Calculated properties

Crystal & Space group & System & Theory & Remark & Highest-frequency Γ mode without LO–TO splitting [cm⁻¹] & experiment \\
\hline
In$_{2}$Pt$_{10}$CSe & Pmmm, No. 47 & - & SevenNet-l3i5 (machine-learned potential) & without LO-TO splitting & 265 & - \\
GeSi$_{3}$ & P3m1, No. 156 & - & rSCAN & without LO-TO splitting & 496 & Si0.75Ge0.25 (diamond-type random alloy, Fd-3m): highest zone-centre phonon = 502 cm⁻¹ (film, 300 K, Raman scattering) \\
Pb$_{3}$O$_{2}$S & P$\bar{3}$m1, No. 164 & - & MACE-MPA-0 (machine-learned potential) & without LO-TO splitting & 318 & - \\
HfSrSe$_{6}$ & - & two-dimensional crystal & PBE & without LO-TO splitting & 204 & - \\
TaB2 & P63/mmc & - & r²SCAN+rVV10 & without LO-TO splitting & 894 & - \\
Al$_{2}$BiScO$_{6}$ & R3, No. 146 & - & PET-OMat-S (machine-learned potential) & without LO-TO splitting & 696 & - \\
WMoN2 & P-3m1 & - & PBE & without LO-TO splitting & 600 & - \\
SnFe$_{3}$ & Fm$\bar{3}$m, No. 225 & - & PBEsol & without LO-TO splitting & 256 & - \\
zinc blende BN & - & +2.4% uniaxial strain along [110] & MACE-MPA-0+D3(BJ) (machine-learned potential) & without LO-TO splitting & 991 & unstrained BN (F-43m): highest zone-centre phonon = 1054 cm⁻¹ \\
AlCuAgPt & Pmmm, No. 47 & - & SevenNet-l3i5 (machine-learned potential) & without LO-TO splitting & 235 & - \\
hexagonal GaTe & P63/mmc & - & PBE+D3(BJ) & without LO-TO splitting & 287 & GaTe (P63/mmc): highest zone-centre phonon = 287 cm⁻¹ (by Raman spectroscopy, on a film) \\
MnFe2Co2Ni7 & P-4m2 & - & MACE-MPA-0 (machine-learned potential) & without LO-TO splitting & 261 & - \\